First-principles data

We ran HSE06 hybrid DFT on ordered Cd0.8Hg0.2Se0.4Te0.6 (space group R3m) (at p = 2 GPa) and found that its computed smallest direct gap is 0.823 eV. We ran r2SCAN meta-GGA on Cu4 Ir1 Zn2 (space group R3m) and found that its density of states within about 0.2 eV of the Fermi level is 0.417 states/eV per atom. We ran DFT-LDA on C2 N5 Ti7 (space group C2/m) (at p = 4 GPa) and found that its volume is 9 Å³ per atom. We ran OFR2 on O1 Ti2 Zr2 (space group P4/mmm) (biaxially strained by +1.6% in the (110) plane) and found that its density of states within about 0.2 eV of the Fermi level is 1.020 states/eV per atom, its energy relative to the unstrained cell is 6.226 meV/atom and its mean in-plane stress, positive in tension is 3.968 GPa. When Ge3 Ir1 Pt5 (space group Amm2) is calculated with DFT-LDA (remark: doubtful: it includes the strain energy of another functional's geometry), the formation energy is -0.3 eV per atom. When cubic perovskite BaNbO3 (space group Pm-3m) (+1% biaxial strain in the (111) plane) is calculated with HSE06 hybrid DFT, the density of states within about 0.2 eV of the Fermi level is 0.178 states/eV per atom. We ran HSE06 hybrid DFT on Ba2 Cr1 Nb1 O6 (space group Fm-3m) (remark: not the ground state) and found that its largest spin moment on one atom is 2.802 μB. We ran LAK on tetragonal BiOBr (space group P4/nmm) and found that its onset of strong absorption (10 per μm) is 4.099 eV, its reflectance at 589 nm is 18.10 %, its refractive index at 589 nm is 2.481, its extinction coefficient at 589 nm is 0.000, its refractive index at 193 nm is 2.090 and its extinction coefficient at 193 nm is 2.122. Experiment gives BiOBr (layered BiOBr, P4/nmm) a refractive index of 2.2 (nanostructure, at 1550 nm, in the basal plane, spectral ellipsometry). When ordered Ba0.5Sr1.5Mg2Bi2S (space group Amm2) is calculated with SevenNet-l3i5 (machine-learned potential), the formation energy is -1.0 eV per atom. We ran HSE06 hybrid DFT on Au1 Fe4 Ti5 (space group P4/mmm) and found that its density of states within about 0.2 eV of the Fermi level is 0.362 states/eV per atom. We ran HSE06 hybrid DFT on Ni1 Sb1 U1 (space group P6_3/mmc) (remark: doubtful: it includes the strain energy of another functional's geometry) and found that its formation energy is -0.5 eV per atom. We ran r2SCAN meta-GGA on Ga1 N3 Sc2 (space group Amm2) and found that its density is 4.399 g/cm³, its mean distance to the nearest neighbour is 2.060 Å, its lattice constant a is 4.500 Å, its lattice constant b is 3.587 Å, its lattice constant c is 18.86 Å and its mean distance from the Sc site to its first shell of neighbours is 2.123 Å. When ordered In0.5Ga0.5As0.25Sb0.75 (space group R-3m) (using the In2Ga2PSb3 cell parameters) is calculated with DFT (PBEsol), the computed band gap is 0.0 eV. When Al1 Cr3 Mo4 Nb8 (space group Pm-3m) is calculated with MACE-MPA-0 (machine-learned potential), the bulk modulus is 221 GPa. We ran optB88-vdW on Ag1 Co4 Ni3 (space group P3m1) (biaxially strained by -0.75% in the (0001) plane) and found that its net magnetic moment is 1.0 μB per atom. We ran PBEsol+DMFT on Ag1 Cr4 Mn1 Se8 (space group F-43m) (biaxially strained by -1.6% in the (001) plane) and found that its largest lasting moment of a d shell in the paramagnet is 4.218 μB and its largest instantaneous moment of a d shell is 4.297 μB. When lithium superoxide (space group P4_2/mnm) is calculated with RPA@r2SCAN, the energy relative to the Pnnm structure is 172.9 meV/atom. We ran r2SCAN+D3(BJ) on F1 P1 S3 (space group Pc) ((100) plane strained biaxially by +3.6%, remaining dimensions unchanged) and found that its computed smallest direct gap is 2.544 eV. We ran DFT (PBEsol) on As2 Ba3 S8 (space group P-3m1) (biaxially strained by -0.75% in the (0001) plane) and found that its volume is 25 Å³ per atom. We ran SevenNet-l3i5 (machine-learned potential) on TlIBr6 (space group R-3m) and found that its lowest optical phonon at the zone centre (negative if imaginary) is -39.75 cm⁻¹. We ran SevenNet-0 (machine-learned potential) on Rh2Cu4Al9 (space group P-3m1) and found that its lowest optical phonon at the zone centre (negative if imaginary) is 42.64 cm⁻¹. When C2N2O6S2 (space group C2/c) (at 3 GPa) is calculated with HSE06+D3(BJ), the volume is 11 Å³ per atom. When Ag1 Al1 Se2 Si1 Te2 (space group P1) is calculated with HSE06 hybrid DFT, the energy relative to the C2 order with 100% unlike pairs is 10.86 meV/atom. When Cu1 Mn4 Ni2 Pd1 (space group Cmmm) (at p = 10 GPa) is calculated with PET-OMat-S (machine-learned potential), the volume is 11 Å³ per atom. We ran HSEsol on CuAlSiO4 (space group I-4) and found that its computed smallest direct gap is 3.223 eV. We ran r2SCAN meta-GGA on Ga3 La4 Sn1 (space group Pmm2) and found that its density of states within about 0.2 eV of the Fermi level is 0.843 states/eV per atom. When Ge3Si3N8 (space group P-6) is calculated with GAM, the elastic Debye temperature is 737.4 K. We ran DFT (PBEsol) on ordered Sc2Sn0.5Ge0.5Se (space group P2/m) and found that its computed band gap is 0.0 eV. We ran r2SCANh on Al2 Se11 Si4 (space group P-1) and found that its computed smallest direct gap is 2.633 eV. When Cu4ZnCdO8 (space group F-43m) is calculated with DFT (PBEsol), the volume is 11 Å³ per atom. When CaPt4Ag (space group F-43m) is calculated with r2SCAN meta-GGA (remark: doubtful), the density of states within about 0.2 eV of the Fermi level is 0.495 states/eV per atom. We ran DFT (PBEsol) on Hf4N3 (space group C2/m) and found that its density of states within about 0.2 eV of the Fermi level is 0.337 states/eV per atom.